When MgTiO3 (R-3) is measured, the highest zone-centre phonon is 714 cm⁻¹ (powder, 293 K, Raman spectroscopy).
Q: What does SevenNet-0 (machine-learned potential) give for LiNbO3-type magnesium titanate (R3c, rhombohedral) (remark: without LO-TO splitting)?
A: The ω_max(Γ) is 750 cm⁻¹.

Q: What does PET-MAD-S 1.6 (machine-learned potential) give for ZnPbSSe (Pmm2, orthorhombic) (remark: without LO-TO splitting)?
A: The ω_max(Γ) is 249 cm⁻¹.

Task: estimate the PET-MAD-S 1.6 (machine-learned potential) result for In2NP (P3m1, trigonal) ([1-100]–[0001] shear strain: +1.5%) (remark: without LO-TO splitting).
Answer: ω_max(Γ) 501 cm⁻¹

Task: estimate the GFN1-xTB (tight binding) result for GeSi5 (P2/m, monoclinic) (external pressure of 3 GPa) (remark: without LO-TO splitting).
Answer: ω_max(Γ) 473 cm⁻¹

Q: What does SevenNet-0 (machine-learned potential) give for InGaNAs (R3m) (remark: without LO-TO splitting)?
A: The ω_max(Γ) is 479 cm⁻¹.

Q: What does PBE+D3(BJ) give for ordered MoS1.5Se0.5 (P3m1, trigonal) (remark: without LO-TO splitting)?
A: The ω_max(Γ) is 461 cm⁻¹.

Task: estimate the GGA-PBE result for ordered Sc0.5In0.5N (R-3m, rhombohedral) (uniaxially strained by -1.5% along [0001]) (remark: without LO-TO splitting).
Answer: ω_max(Γ) 570 cm⁻¹

Task: estimate the PET-OMat-S (machine-learned potential) result for Co2Pd4Si3 (Amm2, orthorhombic) (remark: without LO-TO splitting).
Answer: ω_max(Γ) 370 cm⁻¹